BaPdO3 (space group P6_3mc, #186), -2.4% strain applied along the [11-20] axis
functional: DFT (PBEsol)
remark: without LO-TO splitting
highest Γ-point phonon frequency: 603 cm^-1

Ti6Al2C (space group P4/mmm, #123)
functional: PET-MAD-S 1.6 (machine-learned potential)
remark: without LO-TO splitting
highest Γ-point phonon frequency: 710 cm^-1

W2Si3C5 (space group R3m, #160)
functional: PET-OMAD-S (machine-learned potential)
remark: without LO-TO splitting
highest Γ-point phonon frequency: 834 cm^-1

RbKAuAs (space group Ama2, #40), P = 1.5 GPa
functional: r2SCAN meta-GGA
remark: without LO-TO splitting
highest Γ-point phonon frequency: 217 cm^-1

antifluorite Mg2Si, +1.2% strain applied along the [001] axis
functional: HSE06 hybrid DFT
remark: without LO-TO splitting
highest Γ-point phonon frequency: 278 cm^-1
observed: unstrained Mg2Si (Fm-3m): highest zone-centre phonon = 267 cm⁻¹ (at 300 K)

ordered Zn0.5Cd0.5AlCl4 (space group P1, #1)
functional: HSE06+D3(BJ)
remark: without LO-TO splitting
highest Γ-point phonon frequency: 550 cm^-1

V2Ir3 (space group Immm, #71), P = 12 GPa
functional: PET-OMAD-S (machine-learned potential)
remark: without LO-TO splitting
highest Γ-point phonon frequency: 272 cm^-1

Sn3S5Se (space group P31m, #157), under biaxial strain of +0.75% in the (0001) plane
functional: r2SCAN+D3(BJ)
remark: without LO-TO splitting
highest Γ-point phonon frequency: 330 cm^-1

half-Heusler TiPdGe, under biaxial strain of -0.75% in the (110) plane
functional: r2SCAN meta-GGA
remark: without LO-TO splitting
highest Γ-point phonon frequency: 253 cm^-1

IrPdSi2 (space group Pmn2_1, #31)
functional: PET-OMat-S (machine-learned potential)
remark: without LO-TO splitting
highest Γ-point phonon frequency: 415 cm^-1

Hf2WS3Te3 (space group P3m1, #156)
functional: r2SCAN+rVV10
remark: without LO-TO splitting
highest Γ-point phonon frequency: 323 cm^-1

ordered ZnSe0.5Te0.5 (space group I-42d, #122)
functional: Stillinger-Weber (force field)
remark: without LO-TO splitting
highest Γ-point phonon frequency: 318 cm^-1

SrO4Br2 (space group Ccce)
functional: MACE-MPA-0+D3(BJ) (machine-learned potential)
remark: without LO-TO splitting
highest Γ-point phonon frequency: 701 cm^-1

AuAgIn2O4 (space group P-6m2, #187), P = 4 GPa
functional: r2SCAN meta-GGA
remark: without LO-TO splitting
highest Γ-point phonon frequency: 684 cm^-1

CuZn2GaTe4 (space group I-42m, #121), under biaxial strain of +1.6% in the (100) plane
functional: Hartree-Fock
remark: without LO-TO splitting
highest Γ-point phonon frequency: 203 cm^-1

BiGaO3 (space group Cm), at 6 GPa
functional: DFT (PBEsol)
remark: without LO-TO splitting
highest Γ-point phonon frequency: 658 cm^-1